Calculated properties

Task: estimate the PBE0 result for TiSiC2 (space group Ima2).
Answer: calculated energy gap 2.94 eV

Task: estimate the PET-OMAD-S (machine-learned potential) result for Pb2SSe (space group Pmm2) (+1% uniaxial strain along [010]) (remark: doubtful).
Answer: elastic strain energy 1.035 meV per atom and longitudinal stress in uniaxial tension (+) or compression (−) 1.184 GPa

Task: estimate the DFT (PBEsol) result for SnZrS2 (space group R-3m).
Answer: volume per atom 21.5 Å³ per atom

Q: What does TPSS give for CdHg2Zn3O6 (space group Cm) (+3% biaxial strain in the (100) plane)?
A: The elastic strain energy is 6.174 meV per atom and the ⟨σ∥⟩ (tension positive) is 2.715 GPa.

Task: estimate the HSEsol result for cubic Ag2O.
Answer: calculated minimum direct band gap 1.195 eV
Experiment gives it a band gap of 1.2 eV (approximate value).

Task: estimate the DFT (PBEsol) result for NbSnO4 (space group Cmmm) (at 3 GPa).
Answer: longest Nb–neighbour distance in the first coordination sphere 2.062 angstrom and ΔV/V0 -1.509 %

Task: estimate the DFT (PBEsol) result for rock-salt TiN (space group Fm-3m) (remark: without LO-TO splitting).
Answer: highest-frequency Γ mode without LO–TO splitting 536 cm-1

Task: estimate the PBE+D3 result for K5RbS6 (space group Amm2) (-4.5% biaxial strain in the (100) plane).
Answer: volume per atom 29.9 Å³ per atom

Task: estimate the DFT (r2SCAN) result for PbHgSe2 (space group R-3m) (remark: doubtful).
Answer: DOS near EF (about ±0.2 eV) 0.097 states/eV per atom

Q: What does DFT (PBE) give for Na2SrSnO4 (space group P-6m2) (remark: doubtful)?
A: The direction-averaged hole mass mh (harmonic mean) is 2.921 m_e.

Q: What does PET-OMat-S (machine-learned potential) give for ZrWSi2 (space group Pmmm)?
A: The volume per atom is 16.3 Å³ per atom.

Task: estimate the DFT (LDA) result for alpha-FePO4 (remark: not the ground state).
Answer: maximum spin magnetic moment on a single atom 3.919 μ_B
Experiment gives FePO4 (Pnma) an ordered moment of 4.15 μB (for Fe, at 2 K, by neutron diffraction, on a powder).

Task: estimate the SevenNet-l3i5 (machine-learned potential) result for TaWMo2P4 (space group P-6m2).
Answer: formation energy from the elements -0.23 eV per atom

Q: What does DFT (PBE) give for PdNiSi2 (space group Pmn21) (-0.5% biaxial strain in the (100) plane)?
A: The DOS near EF (about ±0.2 eV) is 0.260 states/eV per atom, the elastic strain energy is 0.376 meV per atom and the ⟨σ∥⟩ (tension positive) is -0.836 GPa.

Task: estimate the PET-OMat-S (machine-learned potential) result for AlB3N4 (space group C2/m) (remark: doubtful: it includes the strain energy of another functional's geometry).
Answer: formation energy from the elements -0.93 eV per atom

Task: estimate the DFT (r2SCAN) result for HfZrGe2O8 (space group C222).
Answer: calculated energy gap 3.66 eV

Task: estimate the DFT (PBE) result for MoNbCN (space group R3m) (at 9 GPa).
Answer: DOS near EF (about ±0.2 eV) 0.383 states/eV per atom and mean Fermi speed 5.348 10⁵ m/s

Q: What does DFT (PBE) give for CdMg4S4Te (space group R3m) (-1% biaxial strain in the (0001) plane)?
A: The cell parameter a is 4.115 angstrom, the c-axis length is 51.45 angstrom, the crystal density is 3.073 g/cm3, the average distance from each atom to its closest neighbor is 2.510 angstrom, the shortest Te–X distance (X in the first shell) is 2.756 angstrom and the longest Te–neighbour distance in the first coordination sphere is 2.811 angstrom.

Task: estimate the rVV10 result for VReSTe3 (space group P3m1) (at 3 GPa).
Answer: DOS near EF (about ±0.2 eV) 0.904 states/eV per atom

Q: What does DFT (r2SCAN) give for D022 VAl3 (space group I4/mmm)?
A: The formation energy from the elements is -0.35 eV per atom.
Experiment gives it a formation enthalpy of -111 kJ/mol (at 298 K, by calorimetry).

Q: What does DFT (PBEsol) give for Al2AsSb (space group P3m1)?
A: The elastic stiffness c13 is 30.91 GPa, the elastic stiffness c33 is 127.7 GPa, the elastic stiffness c44 is 25.77 GPa, the Voigt-Reuss-Hill Poisson ratio ν_VRH is 0.276, the Vickers hardness (empirical model) is 4.851 GPa and the longitudinal wave speed cL in a polycrystal is 5.082 km/s.

Task: estimate the HSE06@PBE result for fluorite CdF2 (space group Fm-3m) (-3% uniaxial strain along [110]).
Answer: calculated energy gap 5.11 eV
As measured, unstrained CdF2 (Fm-3m) has a band gap of 8.0 eV (approximate).

Q: What does DFT (PBEsol) give for RuAl (space group P-6m2) (on the lattice of AgAl)?
A: The DOS near EF (about ±0.2 eV) is 1.044 states/eV per atom and the mean Fermi speed is 3.741 10⁵ m/s.

Task: estimate the PBE+U result for MnCo2TiF10 (space group P21/c).
Answer: formation energy from the elements -2.94 eV per atom